According to LDA, t-Se (remark: doubtful: it relaxed to a cell whose proportions differ from the given one's by over 8%) has a volume of 22.8 Å³/atom. As measured, it has a volume of 27.10 Å³/atom (diffraction).

At the rVV10 level, ordered GaSe0.5S0.5 (space group #12) shows a volume of 24.2 Å³/atom.

According to r2SCAN+SOC, H1 Li1 Pt1 (space group #123) has a volume of 10.2 Å³/atom.

At the SCAN+rVV10 level, As1 Ca2 (space group #139) shows a volume of 27.1 Å³/atom.

According to SevenNet-l3i5 (machine-learned potential), Cl3 In1 Li2 (space group #115) (pressurized to 4 GPa) has a volume of 20.8 Å³/atom.

According to SevenNet-l3i5 (machine-learned potential), Ag1 Cu1 F8 Sr2 (space group #69) has a volume of 15.4 Å³/atom.

At the r²SCAN level, Al1 Pt1 W1 (space group #129) shows a volume of 15.2 Å³/atom.

At the r²SCAN level, Al2 S3 (space group #12) shows a volume of 18.0 Å³/atom.

At the r2SCAN+SOC level, Ga2N (space group P63mc) shows a volume of 12.4 Å³/atom.

According to r²SCAN, Cd1 Pt2 Sc1 (space group #119) has a volume of 17.0 Å³/atom.

At the LDA level, Br3 Te1 (space group #8) (pressurized to 1.5 GPa) shows a volume of 28.7 Å³/atom.

According to SG4, Ba1 F1 Ga1 Ge1 (space group #129) has a volume of 21.3 Å³/atom.

According to PBEsol, Cu1 O1 Te1 Y1 (space group #129) has a volume of 18.0 Å³/atom.

According to PBEsol, CeAgGe (space group P63mc) has a volume of 21.6 Å³/atom. When it is measured, the volume is 22.98 Å³/atom (diffraction).

At the r2SCAN+D3(BJ) level, Br2 Cd1 I2 Pb1 (space group #12) shows a volume of 36.1 Å³/atom.

At the HSE06 level, B1 P1 (space group #194) (pressurized to 2 GPa) shows a volume of 10.0 Å³/atom. When B1 P1 (F-43m) at ambient pressure is measured, the volume is 11.68 Å³/atom (diffraction).

According to r2SCAN+D3(BJ), Hf2 Nb2 Si4 Ta1 Ti1 (space group #10) has a volume of 16.1 Å³/atom.

According to r²SCAN, As1 Ga3 P2 (space group #156) has a volume of 21.0 Å³/atom.

According to r²SCAN, Cu1 O8 W2 Y1 (space group #2) has a volume of 12.9 Å³/atom. In the lab, Cu1 O8 W2 Y1 (P1) shows a volume of 12.59 Å³/atom (diffraction).

At the GFN1-xTB (tight binding) level, GeSi5 (space group Imm2) shows a volume of 22.4 Å³/atom.

According to HSE06, Br4 Cu2 Zn1 (space group #111) (pressurized to 1.5 GPa) has a volume of 24.9 Å³/atom.

At the PET-MAD-S 1.6 (machine-learned potential) level, ZrGe (space group Fm-3m) shows a volume of 20.4 Å³/atom.

According to r²SCAN, ordered BaSb1.5As0.5Bi (space group #1) has a volume of 36.2 Å³/atom.

According to SevenNet-l3i5 (machine-learned potential), Hf1 Se1 (space group #216) has a volume of 27.3 Å³/atom.

According to AM05, Al3 Ga2 In1 Sb6 (space group #156) ((11-20) biaxial strain, ε = -2%) has a volume of 29.3 Å³/atom.

According to PET-OMAD-S (machine-learned potential), CsCl-type FeSi (pressurized to 6 GPa) has a volume of 10.0 Å³/atom.

According to SOGGA, Ag2 Al2 Mg1 Sr1 (space group #12) has a volume of 21.7 Å³/atom.

According to r2SCAN+D3(BJ)-ATM, ordered ZnGePSb0.5As0.5 (space group #1) ((001) biaxial strain, ε = +2.4%) has a volume of 22.7 Å³/atom.

At the HSE06 level, anti-rutile Ti2N ((110) biaxial strain, ε = -2%) shows a volume of 11.7 Å³/atom. When unstrained Ti2N (P42/mnm) is measured, the volume is 12.37 Å³/atom (diffraction).

At the PBEsol level, Fe5 Ni1 (space group #123) (remark: not the ground state) shows a volume of 11.0 Å³/atom.

According to PET-OMat-S (machine-learned potential), Co1 Ga1 S1 (space group #31) has a volume of 14.6 Å³/atom.

According to PET-MAD-S 1.6 (machine-learned potential), beta-Al2TiO5 (space group #63) ((100) biaxial strain, ε = +0.75%) has a volume of 10.2 Å³/atom.